With WC, we obtain for dinickel orthosilicate in Fd-3m (spin-polarized, FM) a magnetization M of 0.6 μ_B/atom.

Calculations on Ge6SSe2Te3 in C2/m with PBEsol yield a cell length a of 6.991 Å, a unit cell dimension b of 12.10 Å, a lattice constant c of 6.956 Å, a theoretical density of 6.041 g/cc, an average nearest-neighbour interatomic distance of 2.787 Å and a conventional unit cell angle β of 109.6 °.

With PBE, we obtain for MgFeAu in Amm2 (at 5 GPa) a magnetization M of 0.8 μ_B/atom.

Measurements on unstrained SiC (6H, P63mc) find a hole mass of 1 m_e (single overall value). Calculations on moissanite-6H (carborundum) (under uniaxial strain of +3% in the [0001] direction, other dimensions fixed) with r²SCAN+D3(BJ) yield a m_h* (harmonic average over directions) of 0.653 m_0.

As measured, NaH (Fm-3m) has a volume of 14.53 Å³/atom (diffraction). With PBEsol, we obtain for rock-salt sodium hydride a cell volume per atom of 14 Å3/atom.

With PBEsol, we obtain for SrZnF4 in Cmc21 (remark: without LO-TO splitting) a maximum zone-center phonon frequency (no LO-TO splitting) of 467 cm⁻¹.

With EAM (force field), we obtain for W6Ag in Fmmm (remark: without LO-TO splitting) a maximum zone-center phonon frequency (no LO-TO splitting) of 232 cm⁻¹.

With PBE+D3(BJ), we obtain for Ga2TeSe in P3m1 (at 2 GPa) a cell volume per atom of 26 Å3/atom.